r²SCAN+rVV10 run on Cl6 Pa1 Sr1 [R-3] finished: cell volume per atom = 30.6 Å3/atom
r²SCAN run on Ag4 Ge1 Sn3 Sr2 [P-4m2] finished: cell volume per atom = 24.7 Å3/atom
r²SCAN run on Ga7 Ge1 Ni2 Y2 [I4mm] finished: cell volume per atom = 17.3 Å3/atom
r²SCAN run on RbBi(SeO4)2 [P-3] finished: cell volume per atom = 17.9 Å3/atom
r²SCAN+rVV10 run on Ag4BrCl6 [Cm] finished: cell volume per atom = 25.2 Å3/atom
r²SCAN+rVV10 run on F1 O2 V1 [Pnma] finished: cell volume per atom = 11.7 Å3/atom
r²SCAN+rVV10 run on RbK4Br5 [I4/mmm] finished: cell volume per atom = 36.1 Å3/atom
r²SCAN run on LaAu2In [P63/mmc] finished: cell volume per atom = 23.9 Å3/atom
r²SCAN run on O8 Pu1 Th3 [R-3m] finished: cell volume per atom = 14.3 Å3/atom
r²SCAN run on La5Zn4Ge [P4/mmm] finished: cell volume per atom = 26.6 Å3/atom
r²SCAN run on Be1 H5 Li1 Mg1 [C2/c] finished: cell volume per atom = 9.1 Å3/atom
r²SCAN+rVV10 run on Cs2 Hg1 O2 [I4/mmm] finished: cell volume per atom = 27.4 Å3/atom [experiment: volume = 27.46 Å³/atom (diffraction)]
r²SCAN+rVV10 run on Cm2SiBr2 [P-3m1] finished: cell volume per atom = 29.9 Å3/atom
r²SCAN run on Nb1 Ru3 Zr2 [Cmmm] finished: cell volume per atom = 16.8 Å3/atom
r²SCAN run on Ca1 F6 Ti1 [R-3] finished: cell volume per atom = 16.2 Å3/atom [experiment: Ca1 F6 Ti1 (R-3m): volume = 16.99 Å³/atom (diffraction)]
r²SCAN run on Ca4Nb2O9 [P21/c] finished: cell volume per atom = 12.8 Å3/atom
r²SCAN run on Ag2 Au1 Mg2 Sc2 Tl1 [P-4m2] finished: cell volume per atom = 19.5 Å3/atom
r²SCAN+rVV10 run on RbNaTlSe2 [C2/m] finished: cell volume per atom = 33.9 Å3/atom
r²SCAN run on Co3 Ru1 [I4/mmm] finished: cell volume per atom = 11.9 Å3/atom
r²SCAN run on Fe1 H7 Na3 [P42/mnm] finished: cell volume per atom = 9.8 Å3/atom
r²SCAN run on Al1 Mg1 Zn4 [Immm] finished: cell volume per atom = 16.1 Å3/atom
r²SCAN run on Ag1 Lu1 O1 Te1 [P4/nmm] finished: cell volume per atom = 19.7 Å3/atom
r²SCAN run on Al4 Hf1 Sc3 [Pmma] finished: cell volume per atom = 19.1 Å3/atom
r²SCAN+rVV10 run on Au3 Pr3 Sb4 [I-43d] finished: cell volume per atom = 25.6 Å3/atom
r²SCAN run on B2 Hf2 Ru5 W1 [P4/mbm] finished: cell volume per atom = 13.5 Å3/atom
r²SCAN run on Co1 Ge3 Y2 [Cm] finished: cell volume per atom = 19.1 Å3/atom
r²SCAN+rVV10 run on Cs2 Pa1 S3 [Cmcm] finished: cell volume per atom = 37.0 Å3/atom
r²SCAN run on Al2 La1 Pd3 [Cmcm] finished: cell volume per atom = 18.9 Å3/atom
r²SCAN run on Li1 Na3 Sb2 Se6 [C2/m] finished: cell volume per atom = 24.0 Å3/atom
r²SCAN run on Fe4 Ga11 Zn1 [P2/m] finished: cell volume per atom = 15.7 Å3/atom
r²SCAN run on Ga4 Mg1 Sr1 [P6/mmm] finished: cell volume per atom = 21.1 Å3/atom
r²SCAN run on Rh2CuGe [P4/mmm] finished: cell volume per atom = 13.1 Å3/atom